## rhombohedral copper indium oxide (R3m, rhombohedral)
MACE-MPA-0 (machine-learned potential) results
average volume per atom: 14.3 Å^3/atom
measured: CuInO2 (R-3m): volume = 13.60 Å³/atom (diffraction)

## VTi3Si2Ge2 (Pm), -1.2% biaxial strain in the (010) plane
r²SCAN results
average volume per atom: 14.7 Å^3/atom